Cu2HgSnSeS3 in Cm, no. 8 was studied in HSE06+D3, where its theoretical band gap equals 0.78 eV.
Within HSE06, CsTmW2O8 in P-3m1 (remark: 4f levels left out) is found to have a theoretical band gap of 6.31 eV.
Within HSE06, Cd4TeSe3 in I-42m is found to have a theoretical band gap of 1.46 eV.
Within r2SCAN+rVV10, K2Re3S6 in C2/c, no. 15 is found to have a theoretical band gap of 1.65 eV.
VO(AsO4) in P21/c was studied in HSE06, where its theoretical band gap equals 3.99 eV.
ZrS3 in P21/m, no. 11 was studied in HSE06, where its theoretical band gap equals 1.92 eV. In the lab, it shows a band gap of 1.91 eV.
Within HSE06, Sr8Al12PoO24Se in P-43m, no. 215 is found to have a theoretical band gap of 3.57 eV.
Within HSE06, Ba8Nb7VO28 in Cm, no. 8 is found to have a theoretical band gap of 5.40 eV.
ZnGa2S4 in P-42m, no. 111 was studied in DD-r2SCANH with spin-orbit coupling, where its theoretical band gap equals 3.67 eV.
beta-Rb2CO3 was studied in HSE06, where its theoretical band gap equals 5.05 eV.
Sr3PdAs2 in Pnma was studied in r2SCAN+rVV10, where its theoretical band gap equals 0.29 eV.
Ba3TiO5 in I4/mcm, no. 140 was studied in HSE06, where its theoretical band gap equals 4.13 eV.